Calculated properties

[RPBE] Sc2RuIn (P4/mmm): lattice constant a = 3.325 Å, cell parameter along the c axis = 7.328 Å; vs experiment: a = 3.303, c = 7.052 Å (293 K, diffraction)
[RPBE] SrPtSb (P-6m2) (remark: without dispersion, so weakly bound layers or chains may lie too far apart): lattice constant a = 4.597 Å, cell parameter along the c axis = 4.659 Å; vs experiment: a = 4.504, c = 4.507 Å (ordered AlB2 type)
[LDA] wurtzite GaN doped with 8.33% Lu on the cation sites, (0001) film, +2% biaxial strain, one Ga44Lu4N48 SQS (remark: not checked against measurements): a = 3.259 Å, cell parameter c = 5.101 Å
[r²SCAN] LaAu2Si2 (I4/mmm): lattice constant a = 4.378 Å, cell parameter along the c axis = 10.223 Å; vs experiment: a = 4.337, c = 10.18 Å (diffraction)
[r²SCAN] simple cubic Sb (remark: without dispersion, so weakly bound layers or chains may lie too far apart; the lattice has imaginary phonons at 295 K in one or more functionals): lattice constant a = 3.087 Å; vs experiment: a = 3.16 Å (diffraction)
[PBEsol] polar Pca2₁ phase of HfO2 with 6.25 cat.% Sr and compensating vacancies on 3.12% of O sites, the Sr filling adjacent cation planes perpendicular to b in turn, no applied stress or strain, modeled with a Hf30Sr2O62 cell (remark: not checked against measurements): a = 5.254 Å, b-axis lattice constant = 5.025 Å, cell parameter c = 5.090 Å
[r²SCAN+rVV10] layered hexagonal AlN co-doped with 4.17 cat% Mg and 4.17 cat% Zr, held flat, no applied stress, one SQS realization with cell contents Al44Mg2Zr2N48 (remark: not checked against measurements): a = 3.321 Å, cell parameter c = 4.178 Å
[LDA] Hf0.5Zr0.5O2 in the polar orthorhombic Pca2_1 structure with La replacing 6.25% of the cations and O vacancies on 1.56% (compensating) and 3.12% (uncompensated) of the O sites, no applied stress, one SQS realization with cell contents Hf15Zr15La2O61 (remark: not checked against measurements): a = 5.218 Å, b-axis lattice constant = 5.017 Å, cell parameter c = 5.041 Å